Computed values

Q: What does r2SCAN give for YMg14Co (space group Pm)?
A: The highest spin moment in any atom-centred sphere is 1.87 Bohr magnetons.

Q: What does r2SCAN give for the zirconium cobalt nitride Zr$_{4}$Co$_{2}$N (space group Fd-3m, No. 227)?
A: The highest spin moment in any atom-centred sphere is 1.32 Bohr magnetons and the altermagnetic stabilisation energy, min E$_{other}$ − min E$_{AM}$ is -46 meV per magnetic atom.

Task: estimate the r2SCAN result for intermetallic Sc$_{6}$Fe$_{2}$Au (space group Immm, No. 71).
Answer: highest spin moment in any atom-centred sphere 2.14 Bohr magnetons

Task: estimate the r2SCAN result for Ti6SnBi (space group Amm2).
Answer: highest spin moment in any atom-centred sphere 0.84 Bohr magnetons

Q: What does r²SCAN+U give for Li2Fe2Mo3O12 (space group Pbcn)?
A: The highest spin moment in any atom-centred sphere is 3.42 Bohr magnetons, the avg. spin splitting (VBM − 1 eV to VBM) is 0.000 eV, the average spin splitting in the lowest 1 eV of unoccupied states is 0.008 eV and the altermagnetic stabilisation energy, min E$_{other}$ − min E$_{AM}$ is 0.1 meV per magnetic atom.

Q: What does r²SCAN+U+rVV10 give for Cs2CuHgCl6 (space group I4/mmm)?
A: The highest spin moment in any atom-centred sphere is 0.54 Bohr magnetons.

Task: estimate the r²SCAN+U result for the silver chromium fluoride AgCrF$_{4}$ (space group Pmna, No. 53).
Answer: highest spin moment in any atom-centred sphere 2.37 Bohr magnetons, avg. spin splitting (VBM − 1 eV to VBM) 0.038 eV, average spin splitting in the lowest 1 eV of unoccupied states 0.055 eV and altermagnetic stabilisation energy, min E$_{other}$ − min E$_{AM}$ 0.0 meV per magnetic atom

Task: estimate the r2SCAN result for Ag2HgIrF8 (space group P2/m).
Answer: highest spin moment in any atom-centred sphere 0.45 Bohr magnetons

Task: estimate the r2SCAN result for the nickel hydride Ni$_{2}$H (space group P-3m1, No. 164).
Answer: highest spin moment in any atom-centred sphere 0.49 Bohr magnetons

Q: What does r2SCAN give for the niobium iron boride NbFe$_{2}$B$_{4}$ (space group Immm, No. 71)?
A: The highest spin moment in any atom-centred sphere is 2.01 Bohr magnetons.

Q: What does r²SCAN+U give for strontium nickel molybdate (Sr$_{2}$NiMoO$_{6}$) (space group P2$_{1}$/c, No. 14)?
A: The highest spin moment in any atom-centred sphere is 1.70 Bohr magnetons and the altermagnetic stabilisation energy, min E$_{other}$ − min E$_{AM}$ is -14 meV per magnetic atom.
Measurements on Sr2NiMoO6 (I4/m) find an ordered moment of 1.92 μB (for Ni, 2 K, neutron powder diffraction).

Task: estimate the r2SCAN result for intermetallic Sr$_{2}$FeRh$_{2}$ (space group C2/c, No. 15).
Answer: highest spin moment in any atom-centred sphere 3.30 Bohr magnetons

Q: What does r2SCAN give for the lanthanum iron silicide LaFeSi (space group P4/nmm, No. 129)?
A: The highest spin moment in any atom-centred sphere is 2.42 Bohr magnetons.

Q: What does r²SCAN+U give for the nickel platinum tin oxide NiPtSnO$_{6}$ (space group P4$_{2}$nm, No. 102)?
A: The highest spin moment in any atom-centred sphere is 1.58 Bohr magnetons and the altermagnetic stabilisation energy, min E$_{other}$ − min E$_{AM}$ is -21 meV per magnetic atom.

Task: estimate the r²SCAN+U result for thortveitite-type manganese pyrophosphate.
Answer: highest spin moment in any atom-centred sphere 4.26 Bohr magnetons

Task: estimate the r2SCAN result for intermetallic Zr$_{3}$Mn$_{8}$Al (space group P3m1, No. 156).
Answer: highest spin moment in any atom-centred sphere 3.24 Bohr magnetons